When tetragonal Sc$_2$FeZn$_4$Ge$_2$ in No. 139 (cell parameters taken from Sc$_2$FeAl$_4$Ge$_2$) is calculated with r²SCAN, the mean distance to the nearest neighbour is 2.564 Å and the mean distance from the Zn site to its 11 nearest neighbours is 2.755 Å.
We ran HSEsol+SOC on rhombohedral Lu$_2$TeS in No. 166 and found that its volume is 22.5 Å³/atom.
We ran LDA on monoclinic Pt$_3$Pd$_4$Sn in No. 12 and found that its calculated band gap is 0.00 eV.
When LaYCu2O4 in P-3m1 is calculated with GGA-PBEsol, the shear modulus (Hill average) is 28.66 GPa, the Young's modulus (Hill average) is 79.52 GPa, the elastic constant C11 is 169.8 GPa, the elastic constant C12 is 73.11 GPa and the elastic constant C13 is 87.65 GPa.
We ran GGA-PBEsol on monoclinic Al$_3$GaPAs$_3$ in No. 8 and found that its volume is 22.2 Å³/atom.
We ran r²SCAN on tetragonal Pb$_3$SnSe$_2$Te$_2$ in No. 123 (uniaxial strain ε = +0.75% along [110]) and found that its mean transverse strain is -0.051 %.
When WRh3 in P63/mmc is calculated with vdW-DF-cx, the volume is 14.0 Å³/atom. In experiments on it, the volume is 14.00 Å³/atom (diffraction).
When PbSb2O6 in P-31m (+0.75% uniaxial strain along [1-100]) is calculated with GGA-PBEsol, the lowest optical phonon at the zone centre (negative if imaginary) is 74.78 cm⁻¹, the mean electronic relative permittivity is 4.530 and the long-wavelength refractive index (mean over directions) is 2.128. As measured, unstrained PbSb2O6 (P-31m) has a refractive index of 1.92 (at 589 nm, along c, immersion in Cargille liquids).
We ran HSE06+D3(BJ) on trigonal TaMo$_3$S$_7$Te in No. 156 (remark: doubtful: it includes the strain energy of another functional's geometry) and found that its formation energy is -0.97 eV/atom.
When monoclinic BaSP$_2$O$_8$ in No. 12 is calculated with MS0, the volume is 13.4 Å³/atom.
We ran MACE-MPA-0 (machine-learned potential) on orthorhombic Al$_2$TaN$_3$O in No. 71 (remark: without LO-TO splitting) and found that its highest zone-center phonon is 955 cm-1.
When Z-phase NbCrN is calculated with HSE, the elastic constant C33 is 524.8 GPa, the elastic constant C44 is 144.4 GPa, the Poisson's ratio (Hill average) is 0.245, the longitudinal speed of sound in a polycrystal is 8.461 km/s, the transverse speed of sound in a polycrystal is 4.917 km/s and the elastic Debye temperature is 733.0 K.
We ran r²SCAN on rhombohedral Y$_2$ScFe$_9$ in No. 166 and found that its formation energy is 0.00 eV/atom.
When Zn3PrBi2 in P-3m1 (on the lattice of Li3PrBi2) is calculated with TASK, the magnetic moment is 0.43 μB/atom.
We ran HSE06+D3(BJ) on alpha-N in No. 205 (-3.6% strain along [110], no Poisson relaxation) (remark: doubtful) and found that its hole mass (harmonic mean over directions) is 7.895 m_e.
When tetragonal MgCo$_2$Pb in No. 123 is calculated with LDA, the elastic Debye temperature is 348.8 K.
We ran HSE on rhombohedral Hg$_2$Zn$_3$Se$_4$Te in No. 160 and found that its volume is 26.8 Å³/atom.
When tetragonal Al$_2$SSe$_2$ in No. 109 (at a pressure of 2 GPa) is calculated with GGA-PBEsol, the calculated smallest direct gap is 2.250 eV.
When trigonal PbMnZnF$_6$ in No. 149 (cell parameters taken from BaMnZnF$_6$) is calculated with HSE, the magnetic moment is 0.56 μB/atom.
We ran r²SCANh on C10H8Br2Cl2N2Pt in P-1 and found that its calculated band gap is 3.06 eV.
We ran GGA-PBEsol on rhombohedral SnReF$_6$ in No. 148 (cell parameters taken from PbReF$_6$) and found that its mean distance to the nearest neighbour is 2.013 Å and its mean distance from the Sn site to its 6 nearest neighbours is 2.386 Å.
When Ca4Fe4P4CN3 in I4mm is calculated with HSE (remark: doubtful: it includes the strain energy of another functional's geometry), the formation energy is -0.50 eV/atom.
We ran PET-OMat-S (machine-learned potential) on hexagonal Mg$_6$MnAs$_2$ in No. 189 (uniaxial strain ε = +1.5% along [0001]) and found that its volume is 19.8 Å³/atom.
When tetragonal GaAl$_4$N$_5$ in No. 87 is calculated with HSE, the formation energy is -1.13 eV/atom.